## Ga₂S₃ in R3̄c
PBEsol results
average volume per atom: 18.0 Å^3/atom
measured: Ga2S3 (Cc): volume 21.34 Å³/atom (294 K, diffraction)

## ZnMgO₂ in P6̄m2
PBEsol+D3(BJ) results
average volume per atom: 11.0 Å^3/atom